Calculated properties

Within HSE06, monoclinic ordered Cd0.5Zn0.5S0.25Te0.5Se0.25 in Pm, monoclinic is found to have a theoretical band gap of 1.03 eV.
Cs2SeF2Br2Cl2 in Fmmm was studied in r²SCAN, where its mean distance from Br to its nearest neighbour equals 2.603 Å.
trigonal Ga2NP in P3m1, trigonal (+2.4% biaxial strain in the (10-10) plane, other dimensions held) was studied in PBEsol (remark: doubtful), where its electron-phonon coupling constant λ equals 0.178 and its electrons' mean free path at 300 K equals 23.05 nm.
rhombohedral ZnS2C2O6F6 in R-3, rhombohedral was studied in r²SCAN+D3(BJ), where its volume equals 12.6 Å³/atom.
Cd2Be4S5Se in R3m was studied in PET-OMAD-S (machine-learned potential), where its lowest optical phonon at the zone centre (negative if imaginary) equals 35.63 cm⁻¹.
rhombohedral NiPtTi2Ge2 in R3m, rhombohedral was studied in PBEsol (remark: doubtful), where its static permittivity equals 26.6.
trigonal Sn2CuPd2 in P-3m1, trigonal was studied in HISS+SOC, where its density of states within about 0.2 eV of the Fermi level equals 0.236 states/eV per atom.
Within PET-MAD-S 1.6 (machine-learned potential), cubic SnPt2Y in Fm-3m, cubic is found to have a lowest optical phonon at the zone centre (negative if imaginary) of 21.00 cm⁻¹.
PtNiCuRu in Pmmm was studied in PBEsol, where its density of states within about 0.4 eV of the Fermi level equals 1.497 states/eV per atom and its highest zone-centre vibration of the computed cell equals 282.1 cm⁻¹.
Within r²SCAN, Pt2AuAl in P4/mmm (on the lattice of Pt2CuAl) is found to have a mean distance to the nearest neighbour of 2.643 Å and a mean distance from the Au site to its 12 nearest neighbours of 2.698 Å.
Within HISS, monoclinic ordered BaMg0.5Cd0.5Zn2Au2 in C2/m, monoclinic is found to have a theoretical band gap of 0.00 eV.
monoclinic Cu2Ba2STeSe in Cm, monoclinic (+2% biaxial strain in the (001) plane) was studied in PBEsol, where its volume equals 25.3 Å³/atom.
Within PET-OMat-S (machine-learned potential), rock-salt TaC in Fm-3m, cubic (-0.5% biaxial strain in the (110) plane) (remark: without LO-TO splitting) is found to have a top optical phonon of 534 cm-1.
Within PET-MAD-S 1.6 (machine-learned potential), monoclinic La6SbAs2Te3 in C2/m, monoclinic is found to have a volume of 32.7 Å³/atom.
CaC2-type BaO2 (-2% uniaxial strain along [100]) was studied in PET-MAD-S 1.6 (machine-learned potential), where its volume equals 16.3 Å³/atom. As measured, unstrained BaO2 (I4/mmm) has a volume of 16.52 Å³/atom (diffraction).
orthorhombic Bi2GeO5 in Cmc2_1, orthorhombic (+3% biaxial strain in the (001) plane) was studied in HSE06, where its theoretical smallest direct gap equals 3.836 eV. When Bi2GeO5 (orthorhombic, Cmc21) is measured, the optical gap is 3.35 eV (powder, nanostructure, from absorption edge near 370 nm, nanosheet microflowers, UV-vis diffuse reflectance).
chalcopyrite AlCuS2 (+3% uniaxial strain along [001]) was studied in r²SCAN, where its static permittivity equals 8.0. As measured, unstrained AlCuS2 (I-42d) has a static permittivity of 7.
Within MACE-MPA-0 (machine-learned potential), B3AlPSb3 in R3m is found to have an elastic constant C44 of 32.51 GPa, a Poisson's ratio (Hill average) of 0.358, a Vickers hardness (empirical estimate) of 4.573 GPa, a longitudinal speed of sound in a polycrystal of 5.213 km/s, a transverse speed of sound in a polycrystal of 2.453 km/s and an elastic Debye temperature of 309.2 K.
L10 AlTi was studied in HSE06, where its density of states within about 0.2 eV of the Fermi level equals 0.553 states/eV per atom and its mean Fermi velocity equals 5.436 10⁵ m/s.
tetragonal GeMoO4 in I4_1md, tetragonal was studied in PBEsol, where its bulk modulus equals 226 GPa.
Ti3Ag5 in Amm2 was studied in WC, where its volume equals 16.6 Å³/atom.
orthorhombic ordered CdSnS0.5Se1.5 in Pmm2, orthorhombic (on the lattice of Pb2Sn2SSe3) was studied in PBEsol, where its lowest optical phonon at the zone centre (negative if imaginary) equals -121.2 cm⁻¹.
tetragonal ordered ZrSi0.5Ge0.5O4 in I-4m2, tetragonal was studied in LAK, where its theoretical band gap equals 5.32 eV.
Within PBEsol, rhombohedral NiLuF6 in R-3, rhombohedral is found to have a bulk modulus of 15 GPa.